## monoclinic GaAl2N3 [C2/m, monoclinic], (100) surface plane, film thickness 12.3 Å
HSE06 hybrid DFT results
theoretical band gap: 3.19 eV
experimental value: GaAl2N3 (alloy, P63mc): band gap = 4.87 eV (film, optical transmittance and reflectance)

## orthorhombic CdVO3 [Pnma, orthorhombic], (100) surface plane, film thickness 21.4 Å
r2SCAN meta-GGA results
EA: 3.50 eV

## tetragonal BaSn2Ge2 [I4/mmm, tetragonal], Ca_Ba defect, 1-in-5 replacement
HSE03 results
mean density of states in a window of roughly ±0.4 eV centred on E_F: 0.357 states/eV per atom

## rhombohedral ZrV3C4 [R-3m, rhombohedral], (11-20) surface plane, film thickness 4.5 Å
DFT-LDA results
mean density of states in a window of roughly ±0.2 eV centred on E_F: 0.576 states/eV per atom